Simulation summary

Task: estimate the LDA result for ZnSn₃O₄ (I4mm).
Answer: electron effective mass 0.34 m₀

Task: estimate the mBJ result for ordered K₀.₅Na₀.₅Ta₀.₅Nb₀.₅O₃ (R3m) (remark: doubtful).
Answer: directionally averaged hole effective mass (harmonic mean) 2.286 m₀

Q: What does PBE give for a neutral H interstitial in ordered Sn₀.₁₂₅Si₀.₈₇₅C (Pm) (32-atom cell, from the pure elements)?
A: The E_form is 2.68 eV.

Task: estimate the LDA result for a neutral Cl vacancy in CsICl2 (R-3m) (32-atom cell, from the pure elements).
Answer: E_form 2.00 eV

Task: estimate the revPBE result for a neutral P monovacancy in Al₃PAs₂ (P3m1) (24-atom cell) (remark: doubtful: the moment doesn't fit the electron count, so bands are partly filled on this k-mesh).
Answer: M_tot per cell 0.778 Bohr magnetons and maximum local spin moment 0.192 Bohr magnetons

Task: estimate the MACE-MPA-0 (machine-learned potential) result for Hf₅ScFeSb₂ (Amm2).
Answer: formation energy per atom -0.42 eV/atom

Q: What does r²SCAN give for the (11-20) surface of Ti2ZrCN2 (P3m1) (9.3 Å film) (remark: doubtful: it includes the strain energy of another functional's geometry)?
A: The surface formation energy is 2.98 J m-2.

Task: estimate the rev-vdW-DF2 result for the (100) surface of ordered W₀.₅Mo₀.₅N (Imm2) (5.7 Å film).
Answer: electron work function 4.67 eV

Task: estimate the r²SCAN result for the (110) surface of tetragonal LaVO₄ (I4₁/amd) (7.9 Å film).
Answer: surface formation energy 0.77 J m-2

Task: estimate the PBE result for the (100) surface of InGaAl2N4 (I-4) (11.5 Å film).
Answer: average nearest-neighbour interatomic distance 1.897 Å, vertical distance between the film's topmost and bottommost nuclei 10.71 Å and min. internuclear distance 1.496 Å

Q: What does PBE give for N substituting for O (3-fold site) in ZnSnO2 (Pm) (6.25% N)?
A: The M_tot per cell is 0.999 Bohr magnetons and the maximum local spin moment is 0.180 Bohr magnetons.

Task: estimate the PET-OMat-S (machine-learned potential) result for ordered Cd₀.₅Mg₀.₂₅Hg₀.₂₅S₀.₅Se₀.₅ (Pm).
Answer: E_mix (ref. CdMgSSe and CdHgSSe, both P3m1) 1.749 meV per atom

Task: estimate the PBEsol+D3 result for the (111) surface of fluorite-type AuGa₂ (7.0 Å film).
Answer: electron work function 4.23 eV

Task: estimate the r²SCAN result for a neutral O vacancy in spinel ZnGa2O4 (Fd-3m) (28-atom cell, from the pure elements).
Answer: E_form 5.37 eV

Q: What does PBEsol give for In₄Ga₁₉GeAs₂₄ (P3m1) (remark: doubtful)?
A: The maximum local spin moment is 0.039 Bohr magnetons.

Task: estimate the PBEsol result for the (112̄0) surface of SrIn₂P₂ (P6₃/mmc) (4.1 Å film).
Answer: computed band gap E_g 0.59 eV

Task: estimate the RPBE result for the (110) surface of CuCoAl2 (P4/mmm) (6.0 Å film) (remark: doubtful: it includes the strain energy of another functional's geometry).
Answer: surface formation energy 1.29 J m-2

Q: What does PBE give for a neutral W vacancy in WAl5 (P6322) (36-atom cell)?
A: The average nearest-neighbor outward relaxation at the defect site is -0.001 Å and the maximum displacement of a host atom from its unrelaxed position is 0.052 Å.

Task: estimate the LDA result for the (010) surface of SnSi₂CGe₂ (Imm2) (3.8 Å film).
Answer: electron work function 4.65 eV

Task: estimate the rev-vdW-DF2 result for a Ta-for-Mo substitution in ordered W₀.₅Mo₀.₅Se₂ (P6̄m2) (1 in 4).
Answer: lattice parameter a 3.327 Å, c-axis lattice parameter 12.91 Å, mean distance between the dopant and its 6 nearest neighbours 2.569 Å and volumetric strain based on volume per atom 0.373 %

Q: What does PET-MAD-S 1.6+D3(BJ) (machine-learned potential) give for the (010) surface of ordered Al₀.₅Ga₀.₅As (Cm) (9.9 Å film)?
A: The surface formation energy is 0.84 J m-2.

Task: estimate the PBE result for ordered In₀.₇₅Al₀.₁₂₅Ga₀.₁₂₅N (Cm).
Answer: formation energy per atom -0.12 eV/atom

Q: What does PBEsol give for the (112̄0) surface of FePd (R3̄m) (6.7 Å film)?
A: The average nearest-neighbour interatomic distance is 2.543 Å, the vertical distance between the film's topmost and bottommost nuclei is 5.350 Å and the min. internuclear distance is 2.439 Å.

Task: estimate the LDA result for SrPd₂Ge₂ (I4/mmm).
Answer: electronic DOS in a window of about ±0.4 eV centered on the Fermi energy 0.546 states/eV per atom

Q: What does r²SCAN give for Al5GaAs4Sb2 (Cm)?
A: The mean atomic volume is 24.9 Å^3/atom.

Task: estimate the LDA result for the (010) surface of TaFeP (Pnma) (5.3 Å film) (remark: doubtful).
Answer: surface formation energy 3.39 J m-2

As measured, C (P63/mmc) has a work function of 4.8 eV (film, 7 layers, Kelvin probe force microscopy in ultra-high vacuum).
Q: What does rVV10 give for a sheet of graphite (C) (P63/mmc) (5 layers)?
A: The electron work function is 4.33 eV.

Q: What does r²SCAN give for a neutral Ba vacancy in Ba2ZnWO6 (Fm-3m) (40-atom cell, from the pure elements)?
A: The E_form is 10.02 eV.

Q: What does r²SCAN give for Ta₂NbN₅ (Cmc2₁)?
A: The computed band gap E_g is 1.31 eV.

Q: What does PBE+D3(BJ) give for ordered Zn₀.₂₅Cd₀.₇₅S₀.₅Se₀.₅ (Fmm2) (remark: doubtful: it includes the strain energy of another functional's geometry)?
A: The E_mix (ref. Cd₂SSe and Zn₂SSe, both P4̄m2) is 4.045 meV per atom.

Q: What does SCAN give for the (0001) surface of beta-Si3N4 (P63/m) (4.4 Å film)?
A: The IP is 6.05 eV.

Q: What does B3LYP give for Al substituting for Mg (site 2 of 3) in Mg6ZnS7 (R-3m) (5.56% Al)?
A: The computed ε(lowest unoccupied) − ε(highest occupied) is 0.000 eV.